DFT results

compound & symmetry & system & theory & remark & result & experimental value \\
\hline
ordered Hf$_{0.5}$Zr$_{0.5}$H$_{2}$ & Imma & neutral oxygen at an interstitial site (O$_\text{i}$), 24-site supercell, all Δμ = 0 relative to the elemental phases & GGA-PBEsol & - & formation energy -3.11 eV & - \\
Al$_{3}$In$_{3}$SbP$_{2}$As$_{3}$ & P31m & - & optB86b-vdW & - & energy of mixing ΔE$_{mix}$ (reference states: InAlPAs and InAlSbAs, both in space group P3m1) -9.203 meV/atom & - \\
RuMo & P-6m2 & (11-20) face, film 6.9 angstroms in thickness & SevenNet-0 (machine-learned potential) & - & surface formation energy 3.05 J m-2 & - \\
Al$_{5}$Ni$_{2}$ & R-3m & - & EAM (force field) & - & lowest optical phonon frequency at Γ (imaginary shown as negative) 66.56 cm⁻¹ & - \\
TaReS4 & Pm & - & PBE+D3(BJ) & without LO-TO splitting & highest-frequency Γ mode without LO–TO splitting 421 cm⁻¹ & - \\
pyrite-type OsS$_{2}$ & Pa-3 & (001) face, film 5.6 angstroms in thickness & r²SCAN & - & ionization potential 5.05 eV & - \\
BiSbSe$_{2}$Te & Cm & - & PBE0@PBE & - & calculated largest energy gap near the Fermi level 1.507 eV; calculated occupied-unoccupied gap 1.507 eV & BiSbSe2Te (tetradymite solid solution, R-3m): band gap = 0.3 eV (77 K, scanning tunneling spectroscopy) \\
ordered Mg$_{0.75}$Zn$_{0.25}$Sn$_{0.5}$Si$_{0.5}$O$_{3}$ & R3 & - & MACE-MPA-0+D3(BJ) (machine-learned potential) & - & heat of formation -2.47 eV atom⁻¹ & - \\
CsCl-type SiRu & Pm-3m & neutral ruthenium vacancy (VRu), 32 atoms/cell & GGA-PBEsol & - & D(E) averaged from about 0.4 eV below to about 0.4 eV above E$_{F}$ 0.212 states/eV per atom & - \\
β-Y2Si2O7 & C2/m & (110) surface, 16.1 Å film & LDA & - & E$_{vac}$ − E$_{CBM}$ 2.25 eV & - \\
Sn$_{3}$Fe$_{8}$Ti$_{4}$C & Pm-3m & - & r²SCAN & - & polycrystalline shear modulus in the Voigt-Reuss-Hill approximation 104.4 GPa; E$_{Hill}$ 269.3 GPa; Poisson's ratio (Voigt–Reuss–Hill average) 0.289; v$_{L}$ (polycrystal) 6.501 km s⁻¹; shear sound speed (polycrystalline) 3.540 km s⁻¹; Debye temperature Θ$_{D}$ from the average sound velocity 506.1 K & - \\
CuPt & P4/mmm & - & r²SCAN & doubtful & D(E) averaged from about 0.4 eV below to about 0.4 eV above E$_{F}$ 0.762 states/eV per atom & - \\
NiPtTi$_{2}$Si$_{2}$ & Pmn2$_{1}$ & (100) face, film 5.6 angstroms in thickness & r²SCAN+rVV10 & - & D(E) averaged from about 0.2 eV below to about 0.2 eV above E$_{F}$ 0.884 states/eV per atom & - \\
ordered In$_{0.5}$Ga$_{0.5}$S$_{0.5}$Se$_{0.5}$ & R3m & - & PBE+D3(BJ) & - & calculated minimum vertical band gap 0.750 eV & - \\
Ge$_{3}$C & P3m1 & (11-20) face, film 7.3 angstroms in thickness & optB88-vdW & - & ionization potential 4.69 eV & - \\
SnIn$_{2}$CdO$_{6}$ & P-3m1 & indium-site mercury (HgIn), 12.5% Hg doping & r²SCAN+D3(BJ) & doubtful & net μ$_{spin}$ per cell 1 μB; largest atomic spin magnetic moment 0.147 μB & - \\
rhombohedral graphite (C) & R-3m & two-dimensional (2D) nanosheet, 3-layer-thick film & rev-vdW-DF2 & doubtful & work function φ 4.46 eV & C (epitaxial graphene on buffer layer, P63/mmc): work function = 4.28 eV (monolayer, XPEEM photoemission threshold) \\
SrB$_{6}$ & Pm-3m & (110) face, film 11.8 angstroms in thickness & r²SCAN & - & work function φ 4.89 eV & SrB6 (Pm-3m): work function = 2.67 eV (thermionic emitter) \\
hcp Cu & P6$_{3}$/mmc & (10-11) face, film 3.9 angstroms in thickness & PBEsol+D3(BJ) & doubtful: it includes the strain energy of another functional's geometry & surface formation energy 2.46 J m-2 & Cu (Fm-3m): mean surface energy = 1.67 J/m² (solid-vapour, used for boundary data at 1065 C) \\
HfSTe & P3m1 & sheet, 3 layers & LDA (VWN) & - & D(E) averaged from about 0.2 eV below to about 0.2 eV above E$_{F}$ 0.243 states/eV per atom & - \\
Mo$_{3}$TaN$_{4}$ & P-3m1 & - & GGA-PBE & - & D(E) averaged from about 0.4 eV below to about 0.4 eV above E$_{F}$ 0.391 states/eV per atom & - \\
α-Sn & Fd-3m & (111) surface, 11.3 Å film, hydrogen-capped & optB88-vdW & - & D(E) averaged from about 0.2 eV below to about 0.2 eV above E$_{F}$ 0.035 states/eV per atom; surface energy γ relative to the bulk crystal and gas-phase H$_{2}$ 0.439 J m-2 & - \\
CoMoTi & Ima2 & cobalt-site platinum (PtCo), on 1 of 8 sublattice sites & GGA-PBEsol & - & energy of substitution -0.39 eV & - \\
PtMg$_{2}$Si & - & (10-10) thin film, with a thickness of about 7 Å, orientation given in the ordered crystal's own axes & AM05 & - & D(E) averaged from about 0.2 eV below to about 0.2 eV above E$_{F}$ 0.456 states/eV per atom & - \\
3C-SiC & F-43m & - & WC & - & bulk modulus B$_{0}$ 217 GPa & bulk modulus = 225 GPa (cubic) \\
GaIr$_{4}$Zr$_{2}$Sr$_{2}$ & C2/m & zirconium-site hafnium (HfZr), 25% Hf doping & r²SCAN & - & D(E) averaged from about 0.4 eV below to about 0.4 eV above E$_{F}$ 0.566 states/eV per atom & - \\
ordered Zr$_{0.25}$Ti$_{0.75}$O$_{2}$ & C222 & - & GGA-PBE & - & heat of formation -3.15 eV atom⁻¹ & - \\
PbGeCSi & R3m & neutral carbon vacancy (VC), 28 atoms/cell & GGA-PBE & - & D(E) averaged from about 0.4 eV below to about 0.4 eV above E$_{F}$ 0.220 states/eV per atom & - \\
ordered Cd$_{0.75}$Mg$_{0.25}$S$_{0.5}$Se$_{0.5}$ & Cmm2 & magnesium-site indium (InMg), on 1 of 4 sublattice sites & r²SCAN & - & lattice constant a 8.471 Å; b 8.486 Å; cell length c 5.990 Å; mean dopant–neighbour distance over the 4 closest atoms 2.607 Å; volume change per atom 1.807 % & - \\
Al$_{2}$GaAs$_{3}$ & Imm2 & (010) face, film 12.1 angstroms in thickness & PBE+D4 & - & E$_{vac}$ − E$_{CBM}$ 3.95 eV & - \\
ordered Si$_{0.25}$Ge$_{0.75}$ & P3m1 & (11-20) face, H-passivated thin film, t = 6.0 Å & GGA-PBE & - & ionization potential 5.04 eV & - \\
ordered CdTe$_{0.5}$Se$_{0.5}$ & C222 & neutral tellurium vacancy (VTe), 32-atom supercell under -3.6% (110) biaxial strain ({100} of the parent cubic lattice) & r²SCANh+D4 & - & calculated largest energy gap near the Fermi level 1.857 eV; calculated occupied-unoccupied gap 1.857 eV & - \\